Calculated properties

Formula  Space group  expt.  Functional  Result
Ca2Rh4PtSb3  P-4m2  -  r²SCAN  imaginary part of the dielectric constant due to interband transitions at 0.5 eV 53; imaginary part of the dielectric constant due to interband transitions at 0.75 eV 39; imaginary part of the dielectric constant due to interband transitions at 1 eV 25; imaginary part of the dielectric constant due to interband transitions at 1.25 eV 26; imaginary part of the dielectric constant due to interband transitions at 1.5 eV 25; imaginary part of the dielectric constant due to interband transitions at 2 eV 14
tetragonal LiCa2Pt4Ge3  #115  -  r²SCAN  average QTAIM charge of Li 0.85 e; average QTAIM charge of Ca 1.45 e; average QTAIM charge of Pt -1.12 e; average QTAIM charge of Ge 0.24 e
monoclinic K3LaBi2Te6  #12  -  r2SCAN+rVV10  average volume of potassium atoms by Bader partitioning 22.7 Å³; average volume of lanthanum atoms by Bader partitioning 23.9 Å³; average volume of bismuth atoms by Bader partitioning 26.7 Å³; average volume of tellurium atoms by Bader partitioning 50.0 Å³
C14H12Cl6Si2  P-1  -  r2SCAN+rVV10  second-order elastic constant C11 17.6 GPa; second-order elastic constant C12 7.3 GPa; second-order elastic constant C13 5.0 GPa; second-order elastic constant C22 22.4 GPa; second-order elastic constant C23 7.5 GPa; second-order elastic constant C33 16.9 GPa
rhombohedral Ti2Zn17  #166  -  r²SCAN  Ti-3d N(EF) per eV per Ti atom 1.90; Zn-3d N(EF) per eV per Zn atom 0.006
triclinic C18H20MnN4O6S2  #2  -  r2SCAN+rVV10  average QTAIM charge of N -1.41 e; average QTAIM charge of H 0.21 e; average QTAIM charge of Mn 1.61 e; average QTAIM charge of C 0.39 e; average QTAIM charge of O -1.27 e; average QTAIM charge of S 0.19 e
monoclinic Ba2CaIn2As4  #12  -  r2SCAN+rVV10  me* 0.28 m0
monoclinic C2H3AgN4  #15  -  r2SCAN+rVV10  second-order elastic constant C44 9.6 GPa; second-order elastic constant C55 29.1 GPa; second-order elastic constant C66 11.8 GPa; second-order elastic constant C15 16.1 GPa; second-order elastic constant C25 26.4 GPa; second-order elastic constant C35 13.5 GPa
orthorhombic MgZnAl4  #47  -  r²SCAN  Re εr at 633 nm wavelength -41; Im(ε) at 633 nm 31
tetragonal MgPd5In2  #139  -  r²SCAN  imaginary part of the dielectric constant due to interband transitions at 0.5 eV 55; imaginary part of the dielectric constant due to interband transitions at 0.75 eV 30; imaginary part of the dielectric constant due to interband transitions at 1 eV 22; imaginary part of the dielectric constant due to interband transitions at 1.25 eV 18; imaginary part of the dielectric constant due to interband transitions at 1.5 eV 16; imaginary part of the dielectric constant due to interband transitions at 2 eV 11
tetragonal Cs4SeS  #123  -  r2SCAN+rVV10 shifted to the HSE06 gap  n⊥c (λ = 589 nm) 1.97; refractive index n in the crystallographic c direction at λ = 589 nm 1.98
rhombohedral Hf3Zr4TaN8  #166  -  r²SCAN  C_abs/V of a small sphere in water (400–700 nm) 58 μm²/μm³; C_abs/V of a small sphere in water (700–1350 nm) 0.68 μm²/μm³
orthorhombic Cu2Sc2O5  #33  -  r²SCAN  average QTAIM charge of Cu 1.13 e; average QTAIM charge of Sc 2.12 e; average QTAIM charge of O -1.30 e
triclinic SbCl2F5  #2  -  r2SCAN+rVV10 shifted to the HSE06 gap  refractive index extrapolated to infinite wavelength 1.52; ε∞ 2.32; index of refraction at 589 nm 1.54; static electronic birefringence 0.192; double refraction for 589 nm light 0.203; Abbe's number 40
orthorhombic Sr2HgAs2  #36  -  HSE  calculated smallest valence-to-conduction band separation at the same k-point 0.70 eV; calculated energy gap including spin-orbit interaction 0.65 eV; calculated min. direct gap (incl. SOC) 0.65 eV
rhombohedral MgPt3(SO4)6  #146  -  r²SCAN  saturation magnetization 0.053 T
Ni2SiO4  Pnma  ordered moment 2.03 μB (for Ni, 2 K, neutron powder diffraction)  r2SCAN+U  largest spin magnetic moment in an atom-centered sphere 1.72 Bohr magnetons; altermagnetic stabilisation energy, min E_other − min EAM -0.9 meV per magnetic atom
V2SnC  R-3m  -  r²SCAN  unscreened free-electron (Drude) plasma energy 3.98 eV; lowest unscreened intraband plasma energy over electric-field directions 2.07 eV; lowest plasmon energy 16.96 eV; solar absorptivity of the opaque material 42 %; visible light transmittance of a 10 nm film 26 %; spectral extent of optical hyperbolicity 0.00 eV
tetragonal SrNiAuP  #129  -  r²SCAN  magnitude of CQ(Ni) 3.49 MHz; highest ν_NQR(Ni) 1.74 MHz; principal EFG component Vzz at the P site 0.24 ×10²¹ V/m²; phosphorus electric field gradient (EFG) asymmetry parameter 0.00
monoclinic Rb3Tl3CrCl8  #12  -  r2SCAN+U+rVV10  density of states effective mass for electrons 3.6 m0; effective DOS Nc (T = 300 K) 1.7e+20 per cm³; gap to the next-higher conduction band in the same spin channel 0.90 eV; spin splitting between the conduction band edges 0.74 eV; hole eff. mass 22 m0; valence band DOS mass 7.1 m0
rhombohedral KAcTe2  #166  -  HSE  calculated band-gap energy 2.51 eV
CsSrI3  Cmcm  -  r2SCAN+rVV10  hole effective mass along b 1.6 m0; hole effective mass along a 2.1 m0; effective hole mass along the crystallographic c axis 7.1 m0
tetragonal NbMnPd6  #123  -  r²SCAN  optical reflectivity R at 450 nm 61 %; optical reflectivity R at 550 nm 64 %; optical reflectivity R at 633 nm 63 %; optical reflectivity R at 650 nm 64 %
W2Rh9Pt  P4/mmm  -  r²SCAN  Re εr at 633 nm wavelength -18; Im(ε) at 633 nm 47